Simulation summary

hexagonal ZnTe (P6₃mc), (11-20) facet, 4.3 Å film / HSE06@PBE / calculated smallest direct gap 3.478 eV; vs expt.: ZnTe (P63mc): optical gap 3.13 eV (nanostructure, 1.5 nm, (11-20) face, UV-Vis absorption)
Al₂Cd (I4/mmm), (100) facet, 9.1 Å film / DFT (PBE) / density of states within about 0.2 eV of the Fermi level 0.379 states/eV per atom
CaPbTi₂O₆ (P4mm), neutral antisite Pb on the Ti sublattice (Pb_Ti) (site 1 of 2), 40-atom cell, from the pure elements / PET-OMat-S (machine-learned potential) (remark: doubtful: it relaxed to a cell whose proportions differ from the given one's by over 8%) / formation energy 7.8 eV
Pb₃ZrTi₂O₉ (P4mm), neutral vacant Pb site (Va_Pb) (site 3 of 3), 30-atom cell, from the pure elements / MACE-MPA-0+D3(BJ) (machine-learned potential) / formation energy 4.3 eV
ordered InAs₀.₅P₀.₅ (P3m1), Zn atom occupying an In lattice site (Zn_In) (next to 1 As and 3 P), 1 in 18 / DFT (r2SCAN) / substitution energy 0.8 eV
ordered Ga₀.₅Al₀.₅Sb (P-4m2) / DFT (PBE) / calculated band gap 0.4 eV
anti-CdI2-type Ti₂O, (10-10) facet, 7.7 Å film / DFT (PBE) / mean distance to the nearest neighbour 2.063 Å / distance between the film's outermost nuclei 6.435 Å / shortest distance between two atoms 1.999 Å
MnP-type NiSi (Pnma), (001) surface, 11.1 Å film / DFT (PBEsol) / surface energy 2.2 J/m2
PbSnO₂ (P4/nmm), two-dimensional structure, 2 layers / HSE06@PBE / electron affinity 3.4 eV
ZnAl2S4 (R3m), sheet, 1 layer / rVV10 (remark: doubtful) / work function 3.3 eV
CdZnS2 (P3m1) / Stillinger-Weber (force field) / volume 22 Å³/atom
TaNbAs₂SbP (Cm) / PET-OMat-S (machine-learned potential) / volume 19 Å³/atom
AlIn₂GaP₃As (P1) / PET-OMat-S (machine-learned potential) / energy of mixing from In3GaP3As and Al3GaP3As in the Cm structure 7.037 meV/atom
β-Sn₃N₄, (0001) facet, 3.5 Å film / DFT (PBE) / mean distance to the nearest neighbour 2.031 Å / distance between the film's outermost nuclei 3.030 Å / shortest distance between two atoms 2.017 Å
Cs2TiPCl (P-6m2) / SevenNet-0 (machine-learned potential) / volume 38 Å³/atom
hexagonal CdTe, (10-10) facet, 4.0 Å film / HSE06@PBE / ionization energy 5.7 eV; vs expt.: CdTe (F-43m): ionisation energy 5.8 eV
PtCuAl₄ (I422), (100) facet, 9.1 Å film / PET-MAD-S 1.6 (machine-learned potential) / surface energy 1.6 J/m2
Ti₄Pt₄Si₃Ge (P-43m) / DFT (PBEsol) / density 9.312 g/cm³ / mean distance to the nearest neighbour 2.526 Å / lattice constant a 5.860 Å / mean distance from Ge to its 4 nearest neighbours 2.571 Å / mean distance from Si to its 4 nearest neighbours 2.527 Å
fcc Ru, (111) facet, 10.9 Å film / DFT (PBEsol) / surface energy 2.7 J/m2
ZrSn₃S₈ (R-3m), P atom occupying a S lattice site (P_S) (next to 3 Sn), 1 in 16 / BLYP / net spin moment of the cell 1 μB / largest spin moment on one atom 0.330 μB
Ge2Si9C (P3m1), neutral Si-on-Ge antisite (site 2 of 2), 48-atom cell, from the pure elements / DFT (r2SCAN) (remark: doubtful: it includes the strain energy of another functional's geometry) / formation energy -0.1 eV
Ti₂PtAu (P4/mmm), neutral antisite Pt on the Ti sublattice (Pt_Ti), 32-atom cell / DFT (PBEsol) / density of states within about 0.4 eV of the Fermi level 1.072 states/eV per atom
ordered AlAs₀.₈₇₅P₀.₁₂₅ (P3m1) / DFT (PBEsol) / hole mass (harmonic mean over directions) 0.298 m_e / energy of mixing from AlAs and AlP in the P63mc structure 2.317 meV/atom
ZrSnTe10, sheet / DFT (PBEsol) (remark: doubtful: it includes the strain energy of another functional's geometry) / formation energy -0.2 eV/atom